{"formula": "tetragonal SrPd2As2", "sg": "I4/mmm", "case": "at 2 GPa", "xc": "PBE", "remark": "without LO-TO splitting", "maximum zone-center phonon frequency (no LO-TO splitting) [1/cm]": 210}
{"formula": "trigonal RuNi2Si6", "sg": "P-3m1", "xc": "PBE", "remark": "doubtful: it includes the strain energy of another functional's geometry", "formation enthalpy [eV/atom]": -0.32}
{"formula": "InGaSeTe", "case": "2D sheet", "xc": "AM05", "remark": "doubtful", "VBM depth below vacuum [eV]": 4.93}
{"formula": "Fe3Co3Pt2", "sg": "Pmmm", "case": "+2.25% uniaxial strain along [100], other dimensions held", "xc": "PBEsol", "remark": "doubtful", "strain energy E_s [meV atom⁻¹]": 4.726, "σ_uniaxial (tensile > 0) [GPa]": 6.622}
{"formula": "tetragonal BaCuSF (barium copper sulfur fluoride)", "sg": "P4/nmm", "xc": "LDA", "conduction-band effective mass [m_e]": 0.48}
{"formula": "YNbO4", "sg": "Cmmm", "case": "at 3 GPa", "xc": "MACE-MPA-0 (machine-learned potential)", "volume per atom [Å^3/atom]": 13.5, "experimental value": "YNbO4 (C2/c) at ambient pressure: volume 12.36 Å³/atom (diffraction)"}
{"formula": "NbZrAlN3", "sg": "I4mm", "xc": "HSE06", "computed electronic band gap [eV]": 0.00}
{"formula": "Ag", "sg": "Im-3m", "xc": "PW91", "D(E) averaged from about 0.2 eV below to about 0.2 eV above E_F [states/eV per atom]": 0.287, "avg. Fermi velocity v_F [10⁵ m/s]": 13.71, "c11 [GPa]": 84.94, "c12 [GPa]": 93.95, "c44 [GPa]": 52.52}
{"formula": "Sn7ZnO8", "sg": "Cm", "case": "+1% uniaxial strain along [100]", "xc": "LDA", "conduction-band effective mass [m_e]": 0.46}
{"formula": "tetragonal NaCuS", "sg": "P4/nmm", "xc": "LDA", "remark": "doubtful: the gap is so narrow that the bands may be inverted", "orientationally averaged effective hole mass (harmonic average) [m_e]": 0.221}
{"formula": "wurtzite zinc selenide", "case": "+1.6% uniaxial strain along [0001]", "xc": "HSE06@PBE", "computed electronic band gap [eV]": 2.05, "experimental value": "unstrained ZnSe (wurtzite, P63mc): band gap 2.8 eV (300 K, direct)"}
{"formula": "tetragonal Ba2SrCrO5", "sg": "I4/mcm", "xc": "r2SCAN", "maximum site-projected spin moment [μB]": 1.820}
{"formula": "SnZnSSe", "case": "2D sheet", "xc": "LAK", "remark": "doubtful", "electron affinity (EA) [eV]": 4.34}
{"formula": "Ba3ZrHf2O9", "sg": "P4/mmm", "case": "+3% uniaxial strain along [001]", "xc": "LDA", "lattice constant a [Å]": 4.105, "length of lattice vector c [Å]": 12.76, "D_calc [g/cm^3]": 7.756, "mean nearest-neighbour distance [Å]": 2.235, "shortest center-to-vertex distance in the O coordination polyhedron [Å]": 2.053, "distance from O to its farthest first-shell neighbor [Å]": 2.152}
{"formula": "YScAlN3", "sg": "C2/c", "xc": "PW91", "remark": "doubtful", "conduction-band effective mass [m_e]": 0.29}
{"formula": "HgZnSTe", "sg": "R3m", "xc": "optB86b-vdW", "remark": "doubtful: it includes the strain energy of another functional's geometry", "formation enthalpy [eV/atom]": -0.28}
{"formula": "orthorhombic MgZnSiO4", "sg": "Imma", "case": "+0.8% biaxial strain in the (001) plane", "xc": "PBEsol", "strain energy E_s [meV atom⁻¹]": 0.693, "mean biaxial stress (tension positive) [GPa]": 1.612}
{"formula": "orthorhombic CrSBr (chromium sulfide bromide)", "sg": "Pmmn", "case": "+0.8% uniaxial strain along [001]", "xc": "LDA (VWN)", "magnetization M [μ_B/atom]": 1.00, "experimental value": "unstrained CrSBr (orthorhombic layered van der Waals, Pmmn): saturation moment per atom 0.9167 μB (single crystal, in a saturating field, magnetization)"}
{"formula": "CdSnTe3", "sg": "R3m", "case": "+3% uniaxial strain along [1-100]", "xc": "PBE", "volume per atom [Å^3/atom]": 31.2}
{"formula": "rhombohedral Ir4Cd", "sg": "R-3m", "case": "+1.5% biaxial strain in the (0001) plane", "xc": "vdW-DF", "computed electronic band gap [eV]": 0.00}
{"formula": "monoclinic YScSi2O7", "sg": "C2", "xc": "PBEsol", "conduction-band effective mass [m_e]": 1.83}
{"formula": "zinc-blende gallium bismuthide", "xc": "PET-MAD-S 1.6 (machine-learned potential)", "volume per atom [Å^3/atom]": 32.1}
{"formula": "tetragonal ordered Zr0.5Ti0.5O2", "sg": "P-4m2", "case": "at 8 GPa", "xc": "rigid-ion Morse (force field)", "volume per atom [Å^3/atom]": 10.6}
{"formula": "tetragonal cesium superoxide", "case": "-2.4% biaxial strain in the (001) plane", "xc": "r2SCAN", "computed electronic band gap [eV]": 0.00}
{"formula": "rhombohedral AuAlI4", "sg": "R-3m", "case": "at 1 GPa", "xc": "PBE+D3", "D(E) averaged from about 0.2 eV below to about 0.2 eV above E_F [states/eV per atom]": 0.867}
{"formula": "tetragonal LuScO2Br2", "sg": "P4mm", "case": "-1.2% biaxial strain in the (001) plane", "xc": "PBE+D3(BJ)", "lattice constant a [Å]": 3.625, "length of lattice vector c [Å]": 8.361, "D_calc [g/cm^3]": 6.224, "mean nearest-neighbour distance [Å]": 2.416, "shortest center-to-vertex distance in the Sc coordination polyhedron [Å]": 2.083, "distance from Sc to its farthest first-shell neighbor [Å]": 2.083}
{"formula": "Hg2SeTe", "sg": "P3m1", "xc": "PET-OMat-S (machine-learned potential)", "formation enthalpy [eV/atom]": -0.16}
{"formula": "orthorhombic NaCuInS3", "sg": "Imm2", "xc": "PET-MAD-S 1.6 (machine-learned potential)", "formation enthalpy [eV/atom]": -0.55}
{"formula": "tetragonal Pb2Sn2TeSSe2", "sg": "P4/mmm", "case": "+0.75% biaxial strain in the (100) plane", "xc": "r2SCAN", "strain energy E_s [meV atom⁻¹]": 0.857, "mean biaxial stress (tension positive) [GPa]": 0.619}
{"formula": "double perovskite barium iron molybdate", "sg": "Fm-3m", "case": "at 4.5 GPa", "xc": "PBE", "lattice constant a [Å]": 8.049, "D_calc [g/cm^3]": 6.655, "mean nearest-neighbour distance [Å]": 2.141, "experimental value": "Ba2FeMoO6 (double perovskite, Fm-3m) at ambient pressure: a = 8.073 Å (polycrystal)"}
{"formula": "zinc-blende GaP", "sg": "F-43m", "xc": "GW (G₀W₀@PBE)", "computed electronic band gap [eV]": 2.22, "experimental value": "band gap 2.26 eV (300 K)"}
{"formula": "Ag2ZnSiSe4", "sg": "I-4", "xc": "PBEsol", "remark": "doubtful", "orientationally averaged effective hole mass (harmonic average) [m_e]": 0.251}